Simulation summary

VRh8 (I4/mmm), at a pressure of 3 GPa; GFN1-xTB (tight binding); volume per atom: 13 Å³ per atom
Y3Pd4As4 (Immm); hybrid DFT (HSE06); volume per atom: 19 Å³ per atom
V6Ni3Pt (Amm2), at a pressure of 4 GPa; DFT-PBEsol; volume per atom: 12 Å³ per atom
CsFeO6I (P312), at 5 GPa; DFT-PBEsol; volume per atom: 15 Å³ per atom
NaHF2 (R-3m); DFT-PBEsol; volume per atom: 12 Å³ per atom [measured: volume 11.98 Å³/atom (diffraction)]
HfPd7 (Fm-3m); DFT (r2SCAN); volume per atom: 15 Å³ per atom
hcp Ta (P63/mmc); DFT (LDA); volume per atom: 18 Å³ per atom [measured: Ta (P-421m): volume 18.41 Å³/atom (diffraction)]
V2Co (I4/mcm); PET-OMat-S (machine-learned potential); volume per atom: 13 Å³ per atom
LuSc3C3 (Cc); SevenNet-l3i5 (machine-learned potential); volume per atom: 14 Å³ per atom
Sc2SbTe (Pmmn); DFT-PBEsol; volume per atom: 25 Å³ per atom
Hf5TaAlC3 (P3m1); DFT-PBEsol; volume per atom: 16 Å³ per atom
Sc4CoPd2Zn (R-3m); DFT (r2SCAN); volume per atom: 17 Å³ per atom
Chevrel-phase Mo3S4; DFT (r2SCAN); volume per atom: 19 Å³ per atom [measured: volume 18.99 Å³/atom (diffraction)]
TaCu5 (C2/m); SOGGA; volume per atom: 12 Å³ per atom
RuSe2 (P-3m1); rev-vdW-DF2; volume per atom: 19 Å³ per atom [measured: RuSe2 (Pa-3): volume 17.42 Å³/atom (diffraction)]
ordered W0.5Mo0.5S0.5SeTe0.5 (P3m1), (0001) plane strained biaxially by +2%; PET-MAD-S 1.6+D3(BJ) (machine-learned potential); volume per atom: 22 Å³ per atom
C2N2Te (Cmce); rVV10; volume per atom: 22 Å³ per atom
Co2NiPt2 (R3m); HSE12; volume per atom: 14 Å³ per atom
Pd2Au8InSn (P-1), (001) plane strained biaxially by -0.75%; PET-OMat-S (machine-learned potential); volume per atom: 18 Å³ per atom
SnCd3STe3 (P3m1), (11-20) plane strained biaxially by +1.6%; hybrid DFT (HSE06); volume per atom: 35 Å³ per atom
SnPtTe4 (C2/m); rev-vdW-DF2; volume per atom: 29 Å³ per atom
CoPtNiSi3 (Pmm2), (100) plane strained biaxially by -0.5%; PET-OMat-S (machine-learned potential) (remark: doubtful: it relaxed to a cell whose proportions differ from the given one's by over 8%); volume per atom: 14 Å³ per atom
C5BCl2MnO5 (Fdd2), at a pressure of 1 GPa; SevenNet-0+D3(BJ) (machine-learned potential); volume per atom: 16 Å³ per atom [measured: C5BCl2MnO5 (Fdd2) at ambient pressure: volume 17.30 Å³/atom (173 K, diffraction)]
Ag2Se (Cmcm); DFT-PBEsol; volume per atom: 22 Å³ per atom [measured: Ag2Se (P212121): volume 19.80 Å³/atom (diffraction)]